DFT results

Cs3RbAs4H4 in P1 (at 1 GPa) was studied in GLLB-SC, where its calculated electronic band gap equals 1.78 eV.

Au2GeSSe2 in Cmc21 was studied in DFT-PBEsol, where its average volume per atom equals 26.2 Å³/atom.

ordered Mg0.5Zn0.5Te in P-4m2 (uniaxial strain ∥ [001]: +2.4%) was studied in DFT (LDA), where its energy difference ΔE with respect to the unstrained lattice equals 1.763 meV atom⁻¹ and its uniaxial tensile stress (negative in compression) equals 0.822 GPa.

Within PET-MAD-S 1.6 (machine-learned potential), BaPd2Au4 in I4/mmm is found to have a B0 of 100 GPa.

Within DFT-PBEsol, Au2SiS3 in Cc (remark: without LO-TO splitting) is found to have a highest optical phonon frequency at Γ of 559 cm-1.

In2Se2S in Cm was studied in MACE-MPA-0+D3(BJ) (machine-learned potential), where its lowest zone-center optical phonon frequency (negative if imaginary) equals 24.97 cm-1.

Within DFT-HSE06, MgZrF6 in Fm-3m is found to have a calculated lowest direct band-gap energy E_dir of 9.166 eV.

Within DFT-r2SCAN, ordered Ge0.5Si0.5C in R3m (uniaxial strain ∥ [0001]: -0.5%) is found to have a lattice parameter along the a axis of 3.154 Å, a unit-cell edge length c of 16.09 Å, a volumetric mass density of 4.481 g/cm³, a mean nearest-neighbor separation of 1.771 Å, a distance from germanium to the closest atom in its first coordination shell of 1.966 Å and a longest Ge–X distance (X = first-shell neighbor) of 1.966 Å.

BeHgMnSe3 in Imm2 was studied in PET-OMat-S (machine-learned potential) (remark: not the ground state), where its formation energy equals -0.41 eV per atom.

TiPtO4 in I41md was studied in DFT-r2SCAN, where its average volume per atom equals 10.7 Å³/atom.

Rh2CdAu3Zn6 in I4mm was studied in SOGGA, where its formation energy equals -0.25 eV per atom.

MgIn2SiO6 in R-3 was studied in DFT-r2SCAN, where its average volume per atom equals 10.2 Å³/atom.

Within DFT-HSE06, RhPdZnAl in P4mm (at 3 GPa) (remark: without LO-TO splitting) is found to have a highest optical phonon frequency at Γ of 344 cm-1.

Mg4ZnO5 in I4/mmm was studied in r2SCAN+rVV10, where its calculated electronic band gap equals 3.45 eV.

CuF3 in R-3c ((10-10) in-plane biaxial strain of +1.2%) was studied in DFT-r2SCAN, where its average volume per atom equals 12.0 Å³/atom.

VTa2B2 in P4/mbm was studied in PET-OMAD-S (machine-learned potential) (remark: without LO-TO splitting), where its highest optical phonon frequency at Γ equals 653 cm-1.

CaV2O4 in Fd-3m was studied in DFT-PBEsol, where its lowest zone-center optical phonon frequency (negative if imaginary) equals -103.7 cm-1.

CsScS2 in P63/mmc was studied in DFT (LDA), where its stiffness matrix element C33 equals 121.0 GPa, its stiffness matrix element C44 equals 33.64 GPa, its VRH Poisson's ratio equals 0.254, its longitudinal sound velocity vl (polycrystalline) equals 4.910 km s⁻¹, its isotropic aggregate VS equals 2.820 km s⁻¹ and its Debye temperature derived from elastic moduli equals 323.0 K.

GaAl2N3 in I-4m2 (+1.6% uniaxial strain along [100]) was studied in DFT-r2SCAN, where its energy difference ΔE with respect to the unstrained lattice equals 2.635 meV atom⁻¹ and its uniaxial tensile stress (negative in compression) equals 5.007 GPa.

Within QSGW, Te in P3121 (+1% strain along [0001], no Poisson relaxation) is found to have a calculated lowest direct band-gap energy E_dir of 1.158 eV. When unstrained Te (P3121) is measured, the band gap is 0.33 eV.

Within DFT-HSE06, MgCd2Sb2 in P-3m1 (on the lattice of MgCd2As2) is found to have a calculated electronic band gap of 0.00 eV.

In2Al3As2Sb3 in Imm2 was studied in DFT-PBEsol, where its lowest zone-center optical phonon frequency (negative if imaginary) equals 36.74 cm-1.

Ir3Rh in Pm-3m was studied in DFT-HSE06, where its average volume per atom equals 13.8 Å³/atom.

Within HSE12, NaOsF6 in R-3m is found to have a calculated electronic band gap of 4.24 eV.

Within PET-MAD-S 1.6 (machine-learned potential), SnPbAuCl7 in P1 (remark: without LO-TO splitting) is found to have a highest optical phonon frequency at Γ of 336 cm-1.

CaFe2Al3 in P4/mmm (keeping the CaRu2Al3 lattice) was studied in r2SCAN+SOC, where its calculated electronic band gap equals 0.00 eV.

Within DFT (LDA), CaHe2TiF6 in Fm-3m is found to have a formation energy of -3.09 eV per atom.

LiAgGa2S4 in I-42m was studied in DFT-PBEsol, where its static k value equals 8.9.

rhombohedral Se in R-3 (at 6 GPa) was studied in HSE06+D3, where its average volume per atom equals 22.1 Å³/atom. When Se (R-3) at ambient pressure is measured, the volume is 27.51 Å³/atom (diffraction).

Nb2AgCl12 in P-1 was studied in r2SCAN+D3(BJ), where its average volume per atom equals 25.2 Å³/atom.

Within DFT (LDA), BaPdSbO6 in P312 is found to have a density of electronic states g(E) within roughly 0.2 eV on either side of the Fermi level of 0.823 states/eV per atom.

Within DFT-r2SCAN, MgCu2SiS4 in I-42m (under biaxial strain of +2.25% in the (001) plane, other dimensions fixed) (remark: without LO-TO splitting) is found to have a highest optical phonon frequency at Γ of 477 cm-1.